Simulation summary

Formula	Symmetry	System	measured	Functional	Remark	Result
YGa2ScN4	P-42m	-	-	DFT (PBEsol)	-	unit-cell edge length a 4.778 Å; lattice constant c 4.767 Å; calculated density 5.024 g/cm3; average nearest-neighbour interatomic distance 2.035 Å; average nearest-neighbor distance around Y (CN = 4) 2.198 Å
Pd3Ag (100)	I4/mmm	d_slab = 5.8 Å	-	r2SCAN meta-GGA	-	work function 4.9 eV
LiH2N	Fddd	Si_N, 25% Si doping	-	LAK	doubtful	computed largest energy gap near the Fermi level 1.210 eV
ZrSiO4	I41/amd	-	-	PBE0@PBE	-	computed direct gap Eg,dir 7.913 eV
ZrTa5C6	P-3m1	N_C (site 1 of 3), 1/24 substitution	-	r2SCAN meta-GGA	-	substitution energy -0.7 eV
ordered Sn1.5Ge1.5N4	C2	Sb_Ge (site 1 of 2), 1/6 substitution	-	r2SCAN meta-GGA	-	unit-cell edge length a 10.21 Å; b-axis length 7.240 Å; lattice constant c 7.131 Å; change in average atomic volume 3.629 %
B2 NiMn	Pm-3m	(110) surface, 10.1 Å film	-	DFT (PBE)	-	electronic density of states near the Fermi level (within about 0.2 eV) 0.634 states/eV per atom; spin polarisation of the electronic states near the Fermi level -25.08 %; maximum atom-resolved spin moment 3.577 Bohr magnetons
CdCl2	R-3m	2D slab, 1 layer thick	-	HSE06@PBE	-	CBM depth below vacuum 3.7 eV
FeMoSi2	-	slab cut parallel to the (001) plane, approximately 9 Å thick, indexed in the ordered unit cell, with Ta on the outermost Mo sites	-	DFT (PBEsol)	-	average nearest-neighbour interatomic distance 2.339 Å; vertical height h between the lowest and highest atoms 7.982 Å; dNN between a substituted site and the rest of the film 2.445 Å
orthorhombic MgGeN2	Pna21	-	MgGeN2 (Pna21): band gap 4.28 eV (film, optical transmittance)	HSE06@PBE	-	computed largest energy gap near the Fermi level 4.287 eV; computed gap between the highest occupied and lowest unoccupied levels 4.287 eV
Zn3SSe2	P3m1	As_S, 1/4 substitution	-	r2SCAN meta-GGA	-	computed largest energy gap near the Fermi level 1.814 eV; computed gap between the highest occupied and lowest unoccupied levels 0.000 eV
3R-NbS2	-	2D slab, 2-layer stack	-	rev-vdW-DF2	-	electronic density of states near the Fermi level (within about 0.2 eV) 0.883 states/eV per atom
ZrTi3O8	Pm	F substituting for O (site 6 of 8), 12.5% F	-	DFT-LDA	-	unit-cell edge length a 6.067 Å; b-axis length 3.795 Å; lattice constant c 8.924 Å; average bond length at the dopant site (2 nearest neighbors) 1.917 Å; change in average atomic volume 0.142 %
ordered In0.5Ga0.5Se	R3m	2D slab, 4-layer stack	-	r2SCAN meta-GGA	doubtful	CBM depth below vacuum 5.1 eV
AgBiPI	R3m	-	-	DFT (PBEsol)	-	G_VRH 12.37 GPa; aggregate Young's modulus Y (VRH) 34.51 GPa; elastic stiffness c11 82.40 GPa; elastic stiffness c12 42.13 GPa; elastic stiffness c13 45.21 GPa; elastic stiffness c33 63.80 GPa
Cs3Mg3Br7Cl2	C2/m	-	-	DFT (PBEsol)	-	cell volume per atom 31 A^3/atom